Calculated properties

Rb<sub>2</sub>TaVO<sub>6</sub> (C2/m, No. 12)
functional: r2SCAN meta-GGA
net moment: 0.00 μB per atom

ThPt2Ge2 (P4/nmm), -1% biaxial strain in the (001) plane
functional: r2SCAN meta-GGA
lattice constant a: 4.344 Å
lattice constant c: 10.03 Å
density: 13.47 g/cm³
mean distance to the nearest neighbour: 2.645 Å
shortest distance from Pt to its first shell of neighbours: 2.455 Å
longest distance from Pt to its first shell of neighbours: 2.546 Å

Si<sub>3</sub>Ge<sub>2</sub>Sn (P3m1, No. 156), (0001) biaxial strain, ε = -0.5%
functional: GFN1-xTB (tight binding)
volume: 24.2 Å³ per atom

MgCuCl<sub>4</sub>, sheet
functional: DFT (PBE)
density of states within about 0.2 eV of the Fermi level: 0.607 states/eV per atom
spin polarisation near the Fermi level: -98.64 %
largest spin moment on one atom: 0.530 μB

3R-tungsten disulphide, (0001) biaxial strain, ε = -0.75%
functional: PBE+D3(BJ)
mean electron mass: 0.50 electron masses

barium yttrium tantalate (P4/mmm, No. 123), ε_[110] = +1%, uniaxial
functional: HSE06@PBE
calculated smallest direct gap: 4.317 eV
observed: unstrained Ba2YTaO6 (Fm-3m): band gap = 4.6 eV (powder, diffuse reflectance)

MgZnO<sub>2</sub> (P3m1, No. 156), (0001) biaxial strain, ε = -1.5%
functional: HSE06 hybrid DFT
remark: doubtful: it includes the strain energy of another functional's geometry
energy relative to the unstrained cell: -1.300 meV/atom

PtCoNi<sub>6</sub> (P4/mmm, No. 123)
functional: MACE-MPA-0 (machine-learned potential)
shear modulus (Hill average): 100.1 GPa
Young's modulus (Hill average): 261.0 GPa
elastic constant C11: 309.5 GPa
elastic constant C12: 180.0 GPa
elastic constant C13: 176.6 GPa
elastic constant C33: 309.7 GPa

LaTiNO<sub>2</sub> (Pmma, No. 51), 15 GPa
functional: r2SCAN meta-GGA
volume: 11.5 Å³ per atom

AlGaP2 (Pmm2)
functional: SevenNet-l3i5 (machine-learned potential)
energy of formation: -0.53 eV per atom

SnGeO<sub>2</sub> (Cmc2<sub>1</sub>, No. 36)
functional: GLLB-SC
calculated smallest direct gap: 3.334 eV

MgSbSe<sub>3</sub> (R-3, No. 148)
functional: PET-OMAD-S+D3(BJ) (machine-learned potential)
bulk modulus: 37 GPa

PbGeBr6 (P312)
functional: HSE06 hybrid DFT
calculated smallest direct gap: 2.244 eV

tin carbide (P6<sub>3</sub>mc, No. 186)
functional: DFT (PBE)
density: 6.639 g/cm³
mean distance to the nearest neighbour: 2.197 Å
lattice constant a: 3.588 Å
lattice constant c: 11.73 Å
mean distance from the Sn site to its 4 nearest neighbours: 2.198 Å

ScInSi2O7 (C2)
functional: HSE06 hybrid DFT
calculated smallest direct gap: 5.243 eV

InGaO3 (Cm), -1.5% biaxial strain in the (100) plane
functional: PET-OMAD-S (machine-learned potential)
volume: 11.9 Å³ per atom
observed: unstrained InGaO3 (P63/mmc): volume = 11.42 Å³/atom (diffraction)

BaFe<sub>2</sub>TiO<sub>6</sub> (R3, No. 146), ε_[0001] = -1%, uniaxial
functional: r2SCAN meta-GGA
hole mass (harmonic mean over directions): 1.831 m_e
largest spin moment on one atom: 3.948 μB
energy relative to the unstrained cell: 0.860 meV/atom
uniaxial stress, positive in tension: -2.101 GPa

C54 TiSi2 (Fddd)
functional: PET-OMat-S (machine-learned potential)
volume: 14.1 Å³ per atom
observed: volume = 14.14 Å³/atom (diffraction)

Sr2TiSnO6 (Pmm2)
functional: rigid-ion Morse (force field)
remark: doubtful
volume: 12.8 Å³ per atom

3R-TaS2 (R3m), at 0.5 GPa
functional: r²SCAN+D3(BJ)
calculated band gap: 0.00 eV

NbW<sub>3</sub>AlN<sub>5</sub> (P3m1, No. 156)
functional: MACE-MPA-0 (machine-learned potential)
volume: 9.9 Å³ per atom

Ag6Cl5I (Cmmm)
functional: PET-OMAD-S (machine-learned potential)
volume: 21.4 Å³ per atom

Sn<sub>3</sub>SiC<sub>4</sub> (P-43m, No. 215), (001) biaxial strain, ε = +1.5%
functional: PET-OMAD-S (machine-learned potential)
volume: 14.6 Å³ per atom

WMoS4 (P-6m2), +1% uniaxial strain along [0001]
functional: PET-OMAD-S+D3(BJ) (machine-learned potential)
lowest optical phonon at the zone centre (negative if imaginary): 35.33 cm⁻¹